{"formula": "tetradymite-type Sb2SeTe2", "xc": "PBE+D3(BJ)", "volume [Å³ per atom]": 30, "experimental value": "volume = 30.32 Å³/atom (302 K, diffraction)"}
{"formula": "Ga1 Ge1", "sg": "I-4m2, No. 119", "case": "lattice parameters set to SnGe values", "xc": "PBE", "density of states within about 0.2 eV of the Fermi level [states/eV per atom]": 0.581}
{"formula": "LaLuO3", "sg": "I4/mcm", "xc": "PBE", "volume [Å³ per atom]": 15}
{"formula": "HfGeTi2O8", "sg": "Pmm2", "xc": "LDA", "electron effective mass [electron masses]": 0.57}
{"formula": "silica (SiO2)", "sg": "P1, No. 1", "case": "(001)-plane biaxial strain: -1%", "xc": "PBEsol", "volume [Å³ per atom]": 17, "experimental value": "unstrained SiO2 (P1): volume = 14.74 Å³/atom (diffraction)"}
{"formula": "ordered In0.25Ga0.75P0.75As0.25", "sg": "Cm, No. 8", "case": "(001)-plane biaxial strain: -2%", "xc": "HSE06@PBE", "calculated smallest direct gap [eV]": 1.758}
{"formula": "ordered MoS0.25Se1.75", "sg": "Cm, No. 8", "case": "(100)-plane biaxial strain: +0.8%", "xc": "PBE+D3(BJ)", "lattice constant a [Å]": 25.88, "lattice constant b [Å]": 3.288, "lattice constant c [Å]": 5.692, "density [g/cm³]": 6.810, "mean distance to the nearest neighbour [Å]": 2.500, "shortest distance from Mo to its first shell of neighbours [Å]": 2.408}
{"formula": "Au2 Ni1 O4", "sg": "I41/a, No. 88", "case": "(001)-plane biaxial strain: -0.5%", "xc": "PBE", "lattice constant a [Å]": 5.523, "lattice constant c [Å]": 11.19, "density [g/cm³]": 10.05, "mean distance to the nearest neighbour [Å]": 1.928, "shortest distance from O to its first shell of neighbours [Å]": 1.875, "longest distance from O to its first shell of neighbours [Å]": 2.076}
{"formula": "O2 Sn1 Zn1", "sg": "P4mm, No. 99", "xc": "HSE06", "calculated smallest direct gap [eV]": 1.887}
{"formula": "1T-platinum diselenide", "sg": "P-3m1, No. 164", "case": "(0001)-plane biaxial strain: +1.6%", "xc": "optB88-vdW", "remark": "doubtful: it relaxed to a cell whose proportions differ from the given one's by over 8%", "density of states within about 0.2 eV of the Fermi level [states/eV per atom]": 0.203, "energy relative to the unstrained cell [meV/atom]": 5.663, "mean in-plane stress, positive in tension [GPa]": 2.417}
{"formula": "Sr2ZrSnO6", "sg": "P4/mmm", "xc": "MACE-MPA-0 (machine-learned potential)", "volume [Å³ per atom]": 14}
{"formula": "monoclinic hafnium oxide", "sg": "P21/c, No. 14", "xc": "PET-MAD-S 1.6 (machine-learned potential)", "remark": "without LO-TO splitting", "highest zone-center phonon [cm⁻¹]": 770, "experimental value": "highest zone-centre phonon = 773 cm⁻¹ (Raman scattering)"}
{"formula": "Ag1 Al2 Co1", "sg": "P4/mmm, No. 123", "case": "(001)-plane biaxial strain: -2%", "xc": "PET-OMat-S (machine-learned potential)", "volume [Å³ per atom]": 14}
{"formula": "Mn1 Ru1", "sg": "Pm-3m, No. 221", "xc": "LDA", "magnetic moment [μB per atom]": 1.5}
{"formula": "sigma-Ni2P2O7", "sg": "P21/c", "case": "-1% biaxial strain in the (001) plane", "xc": "PET-OMat-S (machine-learned potential)", "remark": "not the ground state", "volume [Å³ per atom]": 11, "experimental value": "unstrained Ni2P2O7 (P21/c): volume = 10.68 Å³/atom (diffraction)"}
{"formula": "Hf1 N4 Si2", "sg": "Pm, No. 6", "case": "[010] axis strained uniaxially by -2%", "xc": "PET-OMat-S (machine-learned potential)", "energy relative to the unstrained cell [meV/atom]": 5.021, "uniaxial stress, positive in tension [GPa]": -6.842}
{"formula": "yttrium niobate (YNbO4)", "sg": "P2/c, No. 13", "case": "initial symmetry P2/c", "xc": "MACE-MPA-0 (machine-learned potential)", "volume [Å³ per atom]": 13, "experimental value": "YNbO4 (C2/c): volume = 12.22 Å³/atom (diffraction)"}
{"formula": "Al2 Rh1 Ru3 Ti2", "sg": "P4/mmm, No. 123", "case": "(001)-plane biaxial strain: -2%", "xc": "r2SCAN", "volume [Å³ per atom]": 14}
{"formula": "Bi3 S1 Sb1 Se1 Te4", "case": "atomically thin sheet", "xc": "PBE0@PBE", "calculated band gap [eV]": 1.9}
{"formula": "ordered TiGe0.5Si1.5", "sg": "C222, No. 21", "case": "[010], [001] shear strain component = +5.4%", "xc": "MACE-MPA-0 (machine-learned potential)", "energy relative to the unstrained cell [meV/atom]": 8.118, "shear stress [GPa]": 3.145}
{"formula": "ordered Hg0.5Cd0.5Se", "sg": "P3m1, No. 156", "xc": "PBEsol+D3(BJ)", "volume [Å³ per atom]": 28}
{"formula": "O2 Pb1 Sr1", "sg": "P4/mmm, No. 123", "xc": "MACE-MPA-0 (machine-learned potential)", "elastic constant C44 [GPa]": 36.61, "Poisson's ratio (Hill average)": 0.295, "longitudinal speed of sound in a polycrystal [km/s]": 4.285, "transverse speed of sound in a polycrystal [km/s]": 2.310, "elastic Debye temperature [K]": 292.7}
{"formula": "Ag2 Sn2 Sr1 Zr1", "sg": "R3m, No. 160", "xc": "MACE-MPA-0 (machine-learned potential)", "elastic constant C44 [GPa]": 21.06}
{"formula": "In", "sg": "I4/mmm", "case": "+3.6% biaxial strain in the (001) plane", "xc": "PBE", "density of states within about 0.2 eV of the Fermi level [states/eV per atom]": 0.505, "mean Fermi velocity [10⁵ m/s]": 13.71, "mean in-plane stress, positive in tension [GPa]": 0.455}